Calculated properties

K₄SSe (R-3m)
functional: r²SCAN
volume: 35.8 Å³ per atom

W (P6/mmm)
functional: EAM (force field)
remark: doubtful: it relaxed to a cell whose proportions differ from the given one's by over 8%
volume: 17.1 Å³ per atom
observed: W (Im-3m): volume 15.85 Å³/atom (diffraction)

ZrSi5C6 (R3)
functional: RPA@r2SCAN
formation energy: -0.20 eV per atom

Zr4Au (I4/mmm)
functional: PBEsol
density of states within about 0.2 eV of the Fermi level: 0.841 states/eV per atom
shear modulus (Hill average): 41.92 GPa
Young's modulus (Hill average): 112.0 GPa
elastic constant C11: 175.9 GPa
elastic constant C12: 61.32 GPa
elastic constant C13: 101.7 GPa

Rb₂MgZnF₆ (Fm-3m)
functional: r²SCAN
electron effective mass: 0.51 electron masses

CsOsF₆ (R-3)
functional: PBEsol
formation energy: -2.19 eV per atom

Cr₂Ir (Cmcm)
functional: HSE06
remark: without LO-TO splitting
highest zone-center phonon: 307 cm⁻¹

Cu₂ZnSnSe₃S (Cm)
functional: HSE06
calculated smallest direct gap: 0.803 eV
observed: Cu2ZnSn(S0.25Se0.75)4 (alloy, kesterite, I-4): optical gap 1.1 eV (film, solar cell absorber, S/(S+Se) ratio by EDS, external quantum efficiency)